First-principles data

At the DFT-r2SCAN level, Pt4Rh5 (I4/mmm) shows a crystallographic density Dx of 16.48 g/cm^3, an energy relative to the most stable decomposition products of 4 meV per atom, a cohesive energy (E_coh) of 5.55 eV/atom and a Fermi-level density of states of 1.63 per eV per atom.
At the r²SCANh level, Cd2MgS3 (Cmc21) (remark: without LO-TO splitting) shows a highest phonon wavenumber at q = 0 (without LO–TO splitting) of 342 cm-1.
According to DFT-HSE06, Be2CaN2 (I4/mcm) has a calculated band-gap energy of 3.71 eV.
At the DFT-r2SCAN level, ordered Hf0.5Zr2.5N2 (C2/m) shows a mean atomic volume of 14.5 Å^3/atom.
According to r²SCAN with independent particles and HSE06's gap, tetragonal rutile SnO2 has an Abbe's number of 32.4, a polarization-dependent absorption edge shift of 0.66 eV, an independent-particle electronic dielectric constant of 3.72, a maximum theoretical power conversion efficiency (PCE) of a solar absorber layer 500 nm thick of 0.5 % and an α at λ = 589 nm of 0.00 per μm. Experiment gives SnO2 (P42/mnm) an electronic permittivity of 3.92 (rutile, low temperature).
At the DFT-HSE06 level, ordered In0.75Ga0.25P (P-43m) shows a calculated minimum direct band gap of 1.58 eV. Experiment gives In0.75Ga0.25P (P63mc) a band gap of 1.6 eV (nanostructure, 10 K, photoluminescence assigned to band-to-band emission).
At the at 0 K, r²SCAN level, beta-NaFeO2-type GaLiS2 shows a maximum rij^S of 1.39 pm/V, a largest clamped electro-optic figure of merit n³r/ε with ε along the field of 1.82 pm/V and a clamped n³r along the optimal direction of 13.7 pm/V.
According to DFT-HSE06, FeMnY2O6 (P21/c) (remark: without scattering by spins, k-mesh untested) has a 300 K lattice thermal conductivity (LTC) along a from the Peierls–Boltzmann equation using HSE06 of 3.74 W/(m·K), a phononic thermal conductivity κph parallel to the crystallographic b axis at room temperature from the BTE at the HSE06 level of 3.20 W/(m·K), a phonon thermal conductivity along c at room temperature from Boltzmann transport calculations with the HSE06 hybrid functional of 4.42 W/(m·K), a κL,avg (300 K, isotopically pure, BTE, HSE06) of 3.75 W/(m·K) and a lattice thermal conductivity along the most conductive direction at room temperature from the Boltzmann transport equation with HSE06 of 4.45 W/(m·K).
At the Ziman's formula (on r²SCAN's electron-phonon coupling, with PBEsol's spin-orbit correction) level, MoHf2Si2 (P4/mbm) shows a d ln ρe-ph/dT at room temperature (r2SCAN, SOC-corrected where applicable) of 0.371 % per K.
According to DFT-r2SCAN, a (001)-oriented surface of orthorhombic Ba2SiO4 has a valence band maximum below the vacuum level of 3.93 eV.
At the DFT-r2SCAN level, BeZn3Se4 (P-43m) (temperature: 300, grain: 1) shows a lattice contribution to the c-axis thermal conductivity at room temperature from Boltzmann transport theory at the r2SCAN level of 15.97 W/(m·K).
At the DFT-r2SCAN level, Al4GeO8 (C2/m) shows a crystallographic density Dx of 3.99 g/cm^3, an energy relative to the most stable decomposition products of 13 meV per atom and a cohesive energy (E_coh) of 6.10 eV/atom. As measured, Al4GeO8 (phase not stated) has a density of 3.63 g/cm³.